Computed values

According to PBE, L10 platinum manganese ((001) biaxial strain, ε = +2%) (remark: doubtful: the run may have ended in a false, metastable or unconverged electronic or spin state) has a mean atomic volume of 15.1 Å3/atom. When unstrained MnPt (P4/mmm) is measured, the volume is 14.66 Å³/atom (diffraction).
According to PBEsol, Ca2MgCdN2I2 (space group Cmm2) has a formation energy of -0.76 eV atom⁻¹.
At the PBE+D3 level, dibismuth tritelluride (space group R-3m, No. 166) (+1% (0001) biaxial strain, out-of-plane dimension fixed) shows a calculated bandgap of 0.22 eV. Measurements on unstrained Bi2Te3 (tellurobismuthite, R-3m) find a band gap of 0.15 eV.
According to MACE-MPA-0 (machine-learned potential), NiCu9 intermetallic (space group P-6m2, No. 187) (uniaxial [11-20] strain of +2%, laterally clamped) has a strain energy Es of 2.901 meV atom⁻¹ and a σ (uniaxial, tension positive) of 3.773 GPa.